First-principles data

Crystal, Symmetry, System, Functional, Result, experiment
TeSe2, C2, -1.5% biaxial strain in the (010) plane, r²SCAN+D3(BJ), density 5.544 g/cm³; lattice strain perpendicular to the (010) planes 1.829 %, -
In2Sb2TeS3Se2, Pm, -, r²SCAN+D3(BJ), density 5.016 g/cm³; average nearest-neighbor distance ⟨dNN⟩ 2.547 angstrom; unit-cell edge length a 6.395 angstrom; unit-cell edge length b 5.627 angstrom; lattice parameter c 7.971 angstrom; conventional-cell β 99.38 deg, -
Ca1 Cd1 O3 Zn1, P2₁/m, -, r2SCAN, density 6.109 g/cm³; average nearest-neighbor distance ⟨dNN⟩ 2.232 angstrom; unit-cell edge length a 5.558 angstrom; unit-cell edge length b 3.274 angstrom; lattice parameter c 7.942 angstrom; conventional-cell β 90.05 deg, -
Ca2 Cr1 O6 Sb1, C2/m, -, PBEsol, density 5.078 g/cm³; average nearest-neighbor distance ⟨dNN⟩ 2.040 angstrom; unit-cell edge length a 9.394 angstrom; unit-cell edge length b 5.450 angstrom; lattice parameter c 5.476 angstrom; conventional-cell β 125.3 deg, -
F6 Ni1 Pt1, R3̄, -, r2SCAN, density 6.422 g/cm³; average nearest-neighbor distance ⟨dNN⟩ 1.954 angstrom; unit-cell edge length a 4.915 angstrom; lattice parameter c 13.64 angstrom; ⟨d⟩ from the Pt site to its 6 NNs 1.951 angstrom, "density 6.35 g/cm³ (LiSbF6 type, powder), a = 4.93, c = 13.68 Å (diffraction)"
La3LuS6, P3m1, -, r2SCAN, density 5.064 g/cm³; average nearest-neighbor distance ⟨dNN⟩ 2.812 angstrom; unit-cell edge length a 4.562 angstrom; lattice parameter c 14.26 angstrom; ⟨d⟩ from the Lu site to its 4 NNs 2.678 angstrom, -
C1 Si6 Sn1, P4̄2m, -, r2SCAN, density 3.327 g/cm³; average nearest-neighbor distance ⟨dNN⟩ 2.167 angstrom; unit-cell edge length a 5.341 angstrom; lattice parameter c 5.235 angstrom; ⟨d⟩ from the C site to its 4 NNs 2.025 angstrom, -
Al6 Ga2 Ru1, P6̄2m, -, r2SCAN, density 4.701 g/cm³; average nearest-neighbor distance ⟨dNN⟩ 2.578 angstrom; unit-cell edge length a 7.114 angstrom; lattice parameter c 3.243 angstrom; ⟨d⟩ from the Ru site to its 9 NNs 2.561 angstrom, -
Ba1 O6 Pb2 Ru1, R3̄, -, r2SCAN, density 7.806 g/cm³; average nearest-neighbor distance ⟨dNN⟩ 2.106 angstrom; unit-cell edge length a 6.338 angstrom; lattice parameter c 13.74 angstrom; ⟨d⟩ from the Ba site to its 6 NNs 2.635 angstrom, -
Co4 Hf3 Zn1, R3̄m, -, r2SCAN, density 11.87 g/cm³; average nearest-neighbor distance ⟨dNN⟩ 2.621 angstrom; unit-cell edge length a 4.349 angstrom; lattice parameter c 21.43 angstrom; mean distance between the Hf site and its first-shell neighbors 2.804 angstrom, -
Cu2 S1 Te3 V1, Cm, -, r²SCAN+D3(BJ), density 5.514 g/cm³; average nearest-neighbor distance ⟨dNN⟩ 2.339 angstrom; unit-cell edge length a 8.111 angstrom; unit-cell edge length b 7.803 angstrom; lattice parameter c 5.668 angstrom; conventional-cell β 95.53 deg, -
Br1 H1 S1 Ti1, R3m, -, HSE06+D3, density 4.278 g/cm³; average nearest-neighbor distance ⟨dNN⟩ 2.215 angstrom; mean interatomic distance between titanium and its 3 nearest neighbouring atoms 1.911 angstrom, -
Cu2 Nb3, I4/mmm, -, r2SCAN, density 8.613 g/cm³; average nearest-neighbor distance ⟨dNN⟩ 2.679 angstrom; unit-cell edge length a 3.285 angstrom; lattice parameter c 14.50 angstrom; ⟨d⟩ from the Nb site to its 14 NNs 2.946 angstrom, -
Ac1 Lu3 O4 Se2, Cm, -, r2SCAN, density 9.012 g/cm³; average nearest-neighbor distance ⟨dNN⟩ 2.366 angstrom; unit-cell edge length a 15.31 angstrom; unit-cell edge length b 3.866 angstrom; lattice parameter c 6.734 angstrom; conventional-cell β 115.8 deg, -
In1 Ir3, Pm3̄m, -, r2SCAN, density 18.59 g/cm³; average nearest-neighbor distance ⟨dNN⟩ 2.795 angstrom; unit-cell edge length a 3.953 angstrom; ⟨d⟩ from the Ir site to its 12 NNs 2.795 angstrom, -
Al10 Nb1 W1, P312, -, r2SCAN, density 4.867 g/cm³; average nearest-neighbor distance ⟨dNN⟩ 2.754 angstrom; unit-cell edge length a 4.914 angstrom; lattice parameter c 8.918 angstrom; ⟨d⟩ from the Nb site to its 12 NNs 2.814 angstrom, -
B2 Ba1 O6 Y1, R3̄, -, PBEsol, density 4.047 g/cm³; average nearest-neighbor distance ⟨dNN⟩ 1.592 angstrom; unit-cell edge length a 5.238 angstrom; lattice parameter c 17.82 angstrom; ⟨d⟩ from the Y site to its 6 NNs 2.240 angstrom, -
Mo1 Pt1 Ru1 Ti1, Pmmm, -, r2SCAN, density 12.28 g/cm³; average nearest-neighbor distance ⟨dNN⟩ 2.698 angstrom; unit-cell edge length a 3.803 angstrom; unit-cell edge length b 3.828 angstrom; lattice parameter c 4.086 angstrom; ⟨d⟩ from the Ti site to its 12 NNs 2.763 angstrom, -
Au1 K1, Fm3̄m, -, HSE06, density 4.883 g/cm³; average nearest-neighbor distance ⟨dNN⟩ 3.424 angstrom; unit-cell edge length a 6.848 angstrom; ⟨d⟩ from the K site to its 6 NNs 3.424 angstrom, -
RaAu2Cl6, Immm, -, PBEsol, density 5.588 g/cm³; average nearest-neighbor distance ⟨dNN⟩ 2.448 angstrom; unit-cell edge length a 5.086 angstrom; unit-cell edge length b 6.154 angstrom; lattice parameter c 15.81 angstrom; ⟨d⟩ from the Au site to its 6 NNs 2.646 angstrom, -
C1 Hf2 Mo2 N2, Imm2, -, r2SCAN, density 11.40 g/cm³; average nearest-neighbor distance ⟨dNN⟩ 2.154 angstrom; unit-cell edge length a 4.372 angstrom; unit-cell edge length b 4.458 angstrom; lattice parameter c 8.802 angstrom; mean distance between the Mo site and its first-shell neighbors 2.194 angstrom, -
Ag3 La1 Ni2, P6/mmm, -, r2SCAN, density 8.868 g/cm³; average nearest-neighbor distance ⟨dNN⟩ 2.735 angstrom; unit-cell edge length a 5.392 angstrom; lattice parameter c 4.312 angstrom; ⟨d⟩ from the Ni site to its 12 NNs 2.886 angstrom, -
In2NSb, Pmc21, -, r2SCAN, density 6.370 g/cm³; average nearest-neighbor distance ⟨dNN⟩ 2.356 angstrom; unit-cell edge length a 4.002 angstrom; unit-cell edge length b 7.153 angstrom; lattice parameter c 6.655 angstrom; ⟨d⟩ from the Sb site to its 4 NNs 2.818 angstrom, -
Er1 Mg8 Sr3, P4̄m2, -, PBEsol, density 2.946 g/cm³; average nearest-neighbor distance ⟨dNN⟩ 3.272 angstrom; unit-cell edge length a 6.277 angstrom; lattice parameter c 8.935 angstrom; mean interatomic distance between strontium and its 16 nearest neighbouring atoms 3.739 angstrom; mean interatomic distance between erbium and its 16 nearest neighbouring atoms 3.699 angstrom, -